LaYH6O6 [P-6], +2.4% biaxial strain in the (0001) plane, other dimensions held / HSE06@PBE / calculated Eg (direct): 5.386 eV
AlInScN3 [P3m1, #156], -4.5% uniaxial strain along [1-100], other dimensions held / HSE06 / calculated Eg (direct): 3.288 eV
NbNaO3 [Amm2, #38], -2% uniaxial strain along [010] / HSE06@PBE / calculated Eg (direct): 4.783 eV [experiment: unstrained NbNaO3 (Pbcm): smallest direct gap = 4.45 eV (295 K, spectroscopic ellipsometry)]
Ag2ClBr [R-3m, #166] / WC / calculated Eg (direct): 0.568 eV
Na5PH2 [P4/mmm, #123] / HSE06@PBE / calculated Eg (direct): 1.062 eV
SnGeTiSiO8 [I-4m2, #119], at 10 GPa / PBE0 / calculated Eg (direct): 4.306 eV
ZnMgO2 [R-3m, #166] / PBE / calculated Eg (direct): 3.242 eV [experiment: ZnMgO2 (alloy, P63mc): band gap = 4.5 eV (film)]
GeSiO4 [Cmmm, #65], -0.5% biaxial strain in the (100) plane / GW (G₀W₀@PBEsol) / calculated Eg (direct): 5.251 eV
Cd3MgS2Se2 [Cm, #8], -2% biaxial strain in the (001) plane / HSE06@PBE / calculated Eg (direct): 1.899 eV
TiSnBa2O6 [P4/mmm, #123] / PBEsol0 / calculated Eg (direct): 4.783 eV
InKPI [R3m, #160] / HSE06@PBE / calculated Eg (direct): 1.869 eV
Ag5FCl4 [I4/mmm, #139] / optB88-vdW / calculated Eg (direct): 1.203 eV
NbScMg2O6 [P4/mmm, #123] / r2SCAN / calculated Eg (direct): 2.420 eV
YCs3I3Br3 [R3m, #160], at 1 GPa / HSE06@PBE / calculated Eg (direct): 4.784 eV
Al3GaO6 [R3, #146], -2% uniaxial strain along [11-20] / HSE06@PBE / calculated Eg (direct): 6.762 eV [experiment: Al3GaO6 (alloy, R-3c): band gap = 7.88 eV (film, XPS energy-loss onset)]
PbAs2S2Te2 [R-3m, #166] / rVV10 / calculated Eg (direct): 0.360 eV
Pb2CuRbCl6 [P4/mmm, #123] / LAK / calculated Eg (direct): 1.408 eV
Zn2NaKF6 [Fm-3m, #225], +3% uniaxial strain along [001], other dimensions held / PW91 / calculated Eg (direct): 3.746 eV
greenockite (CdS), -0.75% biaxial strain in the (0001) plane / PBE+D3(BJ) / calculated Eg (direct): 1.057 eV [experiment: unstrained CdS (P63mc): band gap = 2.45 eV (298 K)]
B2NP [Pmm2, #25] / HSE06@PBE / calculated Eg (direct): 2.323 eV
Ga3AlN4 [Pm] / AM05 / calculated Eg (direct): 2.436 eV [experiment: Ga3AlN4 (alloy, P63mc): band gap = 3.95 eV (film, 106 nm, 300 K, spectroscopic ellipsometry)]
cubic WO3, +0.5% biaxial strain in the (001) plane / GW (G₀W₀@PBE) / calculated Eg (direct): 2.172 eV [experiment: unstrained WO3 (P21/c): smallest direct gap = 3.5 eV (direct optical gap, photoelectrochemical)]
Li8HfO6 [R-3], +3% uniaxial strain along [0001], other dimensions held / HSE06@PBE / calculated Eg (direct): 6.928 eV
zincblende SiGe / PBE0@PBE / calculated Eg (direct): 3.177 eV